First-principles data

Ga$_{3}$VO$_{6}$ (R3)
functional: PBE+U
cell volume per atom: 10.3 Å^3/atom

hcp Ni
functional: GGA-PBE
cell volume per atom: 10.9 Å^3/atom
experiment: Ni (Fm-3m): volume 10.94 Å³/atom (293 K, diffraction)

AuI (P4$_{2}$/ncm)
functional: rev-vdW-DF2
cell volume per atom: 32.3 Å^3/atom
experiment: volume 32.48 Å³/atom (diffraction)

Zr$_{5}$CN$_{4}$ (C2/m), ε$_{biax}$ = +0.8% in the (100) plane
functional: GGA-PBEsol
cell volume per atom: 12.1 Å^3/atom

Mo$_{5}$W$_{3}$N$_{8}$ (P-6m2), uniaxially strained by +0.75% along [0001]
functional: r²SCAN
cell volume per atom: 10.1 Å^3/atom

luzonite-type AlGa$_{3}$As$_{4}$, ε$_{biax}$ = -1.2% in the (001) plane
functional: PET-OMAD-S (machine-learned potential)
cell volume per atom: 22.5 Å^3/atom

Zn$_{5}$MgO$_{6}$ (C222), uniaxially strained by -3% along [001]
functional: SevenNet-0 (machine-learned potential)
cell volume per atom: 12.3 Å^3/atom

SnSi2O6 (C2)
functional: SevenNet-l3i5+D3(BJ) (machine-learned potential)
cell volume per atom: 13.9 Å^3/atom